{"compound": "MgY4ScOs2", "space_group": "R-3m", "method": "PET-OMat-S (machine-learned potential)", "elastic tensor component C44 [GPa]": 14.56, "polycrystalline Poisson's ratio ν (Hill average)": 0.401, "polycrystalline longitudinal sound velocity [km s⁻¹]": 3.673, "aggregate shear-wave velocity VS [km s⁻¹]": 1.496, "Debye temperature ΘD from the average sound velocity [K]": 178.7}
{"compound": "TiMoCN", "space_group": "P3m1", "method": "MACE-MPA-0 (machine-learned potential)", "elastic tensor component C44 [GPa]": 85.59, "polycrystalline Poisson's ratio ν (Hill average)": 0.338, "polycrystalline longitudinal sound velocity [km s⁻¹]": 8.281, "aggregate shear-wave velocity VS [km s⁻¹]": 4.100, "Debye temperature ΘD from the average sound velocity [K]": 630.6}
{"compound": "LaRuFe2O6", "space_group": "R3", "method": "SevenNet-l3i5 (machine-learned potential)", "elastic tensor component C44 [GPa]": 40.61}
{"compound": "trigonal Mg3Sb2", "system": "at the lattice parameters of Mg3Bi2", "method": "DFT-LDA", "elastic tensor component C44 [GPa]": 10.12, "polycrystalline Poisson's ratio ν (Hill average)": 0.331, "polycrystalline longitudinal sound velocity [km s⁻¹]": 3.676, "aggregate shear-wave velocity VS [km s⁻¹]": 1.847, "Debye temperature ΘD from the average sound velocity [K]": 205.1, "measured": "unstrained Mg3Sb2 (P-3m1): longitudinal speed of sound 3.79 km/s, transverse speed of sound 1.984 km/s (polycrystal, resonant ultrasound spectroscopy), Debye temperature 241 K (single crystal, calorimetric, T^3 term of low-temperature heat capacity)"}
{"compound": "PbB2SnO6", "space_group": "R-3", "method": "MACE-MPA-0 (machine-learned potential)", "elastic tensor component C44 [GPa]": 39.54, "polycrystalline Poisson's ratio ν (Hill average)": 0.314, "polycrystalline longitudinal sound velocity [km s⁻¹]": 5.403, "aggregate shear-wave velocity VS [km s⁻¹]": 2.813, "Debye temperature ΘD from the average sound velocity [K]": 403.3}
{"compound": "CoPdNi2", "space_group": "I-4m2", "method": "PET-OMat-S (machine-learned potential)", "elastic tensor component C44 [GPa]": 106.8, "polycrystalline Poisson's ratio ν (Hill average)": 0.298, "polycrystalline longitudinal sound velocity [km s⁻¹]": 5.346, "aggregate shear-wave velocity VS [km s⁻¹]": 2.869, "Debye temperature ΘD from the average sound velocity [K]": 416.5}
{"compound": "LaGdO2Se", "space_group": "P3m1", "method": "MACE-MPA-0 (machine-learned potential)", "elastic tensor component C44 [GPa]": 58.63, "polycrystalline Poisson's ratio ν (Hill average)": 0.287, "polycrystalline longitudinal sound velocity [km s⁻¹]": 4.911, "aggregate shear-wave velocity VS [km s⁻¹]": 2.685, "Debye temperature ΘD from the average sound velocity [K]": 330.6}
{"compound": "As2AlNP2", "space_group": "P3m1", "method": "MACE-MPA-0 (machine-learned potential)", "remark": "doubtful: it relaxed to a cell whose proportions differ from the given one's by over 8%", "elastic tensor component C44 [GPa]": 4.34}
{"compound": "HfCoNiSi2", "space_group": "I-4m2", "method": "SevenNet-0 (machine-learned potential)", "elastic tensor component C44 [GPa]": 46.14}
{"compound": "Sb2Te3", "space_group": "R-3m", "method": "DFT-LDA", "elastic tensor component C44 [GPa]": 42.64}
{"compound": "ZnTaSb2", "space_group": "R3m", "method": "PET-OMAD-S (machine-learned potential)", "elastic tensor component C44 [GPa]": 0.90, "polycrystalline Poisson's ratio ν (Hill average)": 0.482, "polycrystalline longitudinal sound velocity [km s⁻¹]": 2.573, "aggregate shear-wave velocity VS [km s⁻¹]": 0.485, "Debye temperature ΘD from the average sound velocity [K]": 53.80}
{"compound": "Mg3Zn4O7", "space_group": "R3m", "system": "R3m order with 29% unlike pairs", "method": "rigid-ion Morse (force field)", "elastic tensor component C44 [GPa]": 29.71, "polycrystalline Poisson's ratio ν (Hill average)": 0.385, "polycrystalline longitudinal sound velocity [km s⁻¹]": 6.404, "aggregate shear-wave velocity VS [km s⁻¹]": 2.770, "Debye temperature ΘD from the average sound velocity [K]": 408.6}
{"compound": "Zr4S7Se", "space_group": "P3m1", "method": "PET-MAD-S 1.6+D3(BJ) (machine-learned potential)", "elastic tensor component C44 [GPa]": 9.91, "polycrystalline Poisson's ratio ν (Hill average)": 0.234}
{"compound": "Fe", "space_group": "Fm-3m", "method": "DFT (PBE)", "remark": "doubtful", "elastic tensor component C44 [GPa]": 249.9, "polycrystalline Poisson's ratio ν (Hill average)": 0.244, "polycrystalline longitudinal sound velocity [km s⁻¹]": 7.606, "aggregate shear-wave velocity VS [km s⁻¹]": 4.429, "Debye temperature ΘD from the average sound velocity [K]": 673.2, "measured": "Fe (Im-3m): Poisson's ratio 0.28 (welded), longitudinal speed of sound 5.85 km/s (plate (bulk) velocity), transverse speed of sound 3.23 km/s (polycrystal, 293 K); Fe (α, Im-3m): Debye temperature 464 K"}
{"compound": "Mg2PCl", "space_group": "R3m", "method": "MACE-MPA-0 (machine-learned potential)", "elastic tensor component C44 [GPa]": 6.52}
{"compound": "V4NbC5", "space_group": "I4/mmm", "method": "PET-OMat-S (machine-learned potential)", "elastic tensor component C44 [GPa]": 164.4}
{"compound": "YAlInN3", "space_group": "P3m1", "method": "MACE-MPA-0 (machine-learned potential)", "elastic tensor component C44 [GPa]": 68.11, "polycrystalline Poisson's ratio ν (Hill average)": 0.320, "polycrystalline longitudinal sound velocity [km s⁻¹]": 6.413, "aggregate shear-wave velocity VS [km s⁻¹]": 3.301, "Debye temperature ΘD from the average sound velocity [K]": 479.5}
{"compound": "AgCuSnBi", "space_group": "P3m1", "method": "PET-OMat-S (machine-learned potential)", "elastic tensor component C44 [GPa]": 18.46, "polycrystalline Poisson's ratio ν (Hill average)": 0.382, "polycrystalline longitudinal sound velocity [km s⁻¹]": 2.861, "aggregate shear-wave velocity VS [km s⁻¹]": 1.250, "Debye temperature ΘD from the average sound velocity [K]": 147.4}
{"compound": "In4GaAl2P7", "space_group": "R3m", "method": "MACE-MPA-0+D3(BJ) (machine-learned potential)", "elastic tensor component C44 [GPa]": 29.84, "polycrystalline Poisson's ratio ν (Hill average)": 0.313, "estimated Vickers hardness (empirical correlation) [GPa]": 5.277, "polycrystalline longitudinal sound velocity [km s⁻¹]": 5.624, "aggregate shear-wave velocity VS [km s⁻¹]": 2.936, "Debye temperature ΘD from the average sound velocity [K]": 341.9}
{"compound": "Fe2CoPt", "space_group": "R3m", "method": "EAM (force field)", "elastic tensor component C44 [GPa]": 42.18}
{"compound": "Ni3Pd", "space_group": "Pm-3m", "system": "at the lattice parameters of PdPt3", "method": "DFT (PBEsol)", "elastic tensor component C44 [GPa]": 42.50, "max. atomic spin moment ms [Bohr magnetons]": 0.794, "polycrystalline Poisson's ratio ν (Hill average)": 0.159, "polycrystalline longitudinal sound velocity [km s⁻¹]": 3.329, "aggregate shear-wave velocity VS [km s⁻¹]": 2.119, "Debye temperature ΘD from the average sound velocity [K]": 282.1}
{"compound": "LiCaInF6", "space_group": "P-31c", "method": "PET-MAD-S 1.6 (machine-learned potential)", "elastic tensor component C44 [GPa]": 44.29, "polycrystalline Poisson's ratio ν (Hill average)": 0.302, "polycrystalline longitudinal sound velocity [km s⁻¹]": 5.096, "aggregate shear-wave velocity VS [km s⁻¹]": 2.714, "Debye temperature ΘD from the average sound velocity [K]": 381.7}
{"compound": "BP", "space_group": "P6_3/mmc", "method": "rev-vdW-DF2", "elastic tensor component C44 [GPa]": 7.78, "polycrystalline Poisson's ratio ν (Hill average)": 0.227, "measured": "BP (F-43m): Poisson's ratio 0.19"}
{"compound": "BaSrGe2O6", "space_group": "P4/mmm", "method": "rigid-ion Morse (force field)", "elastic tensor component C44 [GPa]": 156.5}
{"compound": "Cs2SnF6", "space_group": "P-3m1", "method": "CHGNet 0.3.0 (machine-learned potential)", "elastic tensor component C44 [GPa]": 6.75, "polycrystalline Poisson's ratio ν (Hill average)": 0.338, "polycrystalline longitudinal sound velocity [km s⁻¹]": 2.599, "aggregate shear-wave velocity VS [km s⁻¹]": 1.287, "Debye temperature ΘD from the average sound velocity [K]": 155.7}
{"compound": "Pb2BrI3", "space_group": "P3m1", "method": "SevenNet-l3i5+D3(BJ) (machine-learned potential)", "elastic tensor component C44 [GPa]": 4.62, "polycrystalline Poisson's ratio ν (Hill average)": 0.315}
{"compound": "In2GaAlN4", "space_group": "P3m1", "method": "PET-MAD-S 1.6 (machine-learned potential)", "elastic tensor component C44 [GPa]": 62.66}
{"compound": "Fe3Co3Mg2C2", "space_group": "P4mm", "method": "PET-OMat-S (machine-learned potential)", "elastic tensor component C44 [GPa]": 77.64, "polycrystalline Poisson's ratio ν (Hill average)": 0.241, "polycrystalline longitudinal sound velocity [km s⁻¹]": 6.659, "aggregate shear-wave velocity VS [km s⁻¹]": 3.887, "Debye temperature ΘD from the average sound velocity [K]": 578.9}
{"compound": "PbGe15", "space_group": "P3m1", "method": "PET-OMat-S (machine-learned potential)", "elastic tensor component C44 [GPa]": 29.80, "polycrystalline Poisson's ratio ν (Hill average)": 0.225, "polycrystalline longitudinal sound velocity [km s⁻¹]": 4.216, "aggregate shear-wave velocity VS [km s⁻¹]": 2.512, "Debye temperature ΘD from the average sound velocity [K]": 282.8}
{"compound": "MnPdNi6", "space_group": "P4/mmm", "method": "PET-OMat-S (machine-learned potential)", "elastic tensor component C44 [GPa]": 113.6, "polycrystalline Poisson's ratio ν (Hill average)": 0.300, "polycrystalline longitudinal sound velocity [km s⁻¹]": 5.598, "aggregate shear-wave velocity VS [km s⁻¹]": 2.992, "Debye temperature ΘD from the average sound velocity [K]": 439.2}
{"compound": "MnFePtCo9", "space_group": "P3m1", "method": "PET-OMat-S (machine-learned potential)", "elastic tensor component C44 [GPa]": 63.37, "polycrystalline Poisson's ratio ν (Hill average)": 0.275, "polycrystalline longitudinal sound velocity [km s⁻¹]": 5.026, "aggregate shear-wave velocity VS [km s⁻¹]": 2.799, "Debye temperature ΘD from the average sound velocity [K]": 410.5}
{"compound": "ScIn3O6", "space_group": "R3", "method": "MACE-MPA-0 (machine-learned potential)", "elastic tensor component C44 [GPa]": 63.55, "polycrystalline Poisson's ratio ν (Hill average)": 0.318, "polycrystalline longitudinal sound velocity [km s⁻¹]": 6.239, "aggregate shear-wave velocity VS [km s⁻¹]": 3.224, "Debye temperature ΘD from the average sound velocity [K]": 457.9}